PET-OMat-S (machine-learned potential) run on Ta2VRu (space group P4/mmm) finished: formation energy = -0.30 eV per atom
r2SCAN run on Ti2CoSb (space group P21/m) finished: formation energy = -0.39 eV per atom
vdW-DF-cx run on LaRhIn2 (space group Cmcm) (remark: doubtful: it includes the strain energy of another functional's geometry) finished: formation energy = -0.62 eV per atom
PET-OMAD-S (machine-learned potential) run on Bi2Hg4Sr (space group No. 166) finished: formation energy = -0.26 eV per atom
rSCAN run on BiSe3Sn (space group No. 11) (remark: doubtful: it includes the strain energy of another functional's geometry) finished: formation energy = -0.38 eV per atom
PBEsol run on AgBaGaLi (space group No. 10), (1,1) superlattice finished: formation energy = -0.25 eV per atom
PBEsol run on Au2Ta3W3 (space group No. 148), (2,2) superlattice finished: formation energy = 0.10 eV per atom
PBEsol run on AgAlCl3I (space group No. 1) finished: formation energy = -1.09 eV per atom
optB88-vdW run on IrO4Ru (space group No. 4), (2,2) superlattice (remark: doubtful: it includes the strain energy of another functional's geometry) finished: formation energy = -1.21 eV per atom
SCAN run on MgPt2Si2 (space group No. 63) (remark: doubtful: it includes the strain energy of another functional's geometry) finished: formation energy = -0.84 eV per atom
SevenNet-0 (machine-learned potential) run on ordered Hf1.5Zr1.5Ru2Ir (space group No. 51), (2,2) superlattice finished: formation energy = -0.76 eV per atom
HSE06 run on Co2FeSi (space group No. 225) (remark: doubtful: it includes the strain energy of another functional's geometry) finished: formation energy = -0.54 eV per atom; vs experimental value: formation enthalpy -154 kJ/mol (powder, 298 K, high-temperature direct synthesis calorimetry)
WC run on SrSe2Te (space group P-421m) (remark: doubtful: it includes the strain energy of another functional's geometry) finished: formation energy = -1.00 eV per atom
rVV10 run on CuSF (space group C2/m) finished: formation energy = -0.84 eV per atom
MS2 run on AlCuPt2W2 (space group No. 99), (1,1) superlattice (remark: doubtful: it includes the strain energy of another functional's geometry) finished: formation energy = -0.27 eV per atom
PBEsol run on HgIn2S4 (space group No. 82) finished: formation energy = -0.46 eV per atom
TPSS run on ordered Sr0.5Ca0.5NbO3 (space group No. 123), (1,1) superlattice (remark: doubtful: it includes the strain energy of another functional's geometry) finished: formation energy = -2.84 eV per atom
PBEsol run on Co3Ni2Y (space group No. 191) finished: formation energy = -0.18 eV per atom
PET-OMat-S (machine-learned potential) run on Pt2Cu3Ag3 (space group R-3m), 1 + 1 superlattice finished: formation energy = 0.01 eV per atom
rMS-RPBEl run on Al2GaHfTiW (space group No. 8), (1,1) superlattice finished: formation energy = -0.31 eV per atom
HSE06 run on Fe2NiPt3 (space group No. 123) (remark: doubtful: it includes the strain energy of another functional's geometry) finished: formation energy = -0.46 eV per atom
optB88-vdW run on MnTa2V (space group No. 123) (remark: doubtful: it includes the strain energy of another functional's geometry) finished: formation energy = -0.14 eV per atom
LDA run on MoPt (space group No. 51) (remark: doubtful: it includes the strain energy of another functional's geometry) finished: formation energy = -0.36 eV per atom
WC run on Ag2CuIn4Ni (space group No. 187), (1,1) superlattice finished: formation energy = 0.13 eV per atom
WC run on Ag2GeTe4Zn (space group No. 82) (remark: doubtful: it includes the strain energy of another functional's geometry) finished: formation energy = -0.04 eV per atom
OFR2 run on Ti2SnP (space group P63/mmc) (remark: doubtful: it includes the strain energy of another functional's geometry) finished: formation energy = -0.82 eV per atom
LDA run on CaMg2Sb2 (space group No. 139) (remark: doubtful: it includes the strain energy of another functional's geometry) finished: formation energy = -0.58 eV per atom
r2SCAN run on CuInSSe (space group No. 81), (2,2) superlattice finished: formation energy = -0.60 eV per atom
PET-MAD-S 1.6 (machine-learned potential) run on Sr2Ag2PBi (space group P3m1) finished: formation energy = -0.75 eV per atom
LAK run on Au2Cu3Zn3 (space group No. 47), (1,1) superlattice (remark: doubtful: it includes the strain energy of another functional's geometry) finished: formation energy = -0.10 eV per atom
r2SCAN run on AuMgY2 (space group No. 225) finished: formation energy = -0.47 eV per atom
HSE06 run on Ru3V (space group No. 221) finished: formation energy = -0.10 eV per atom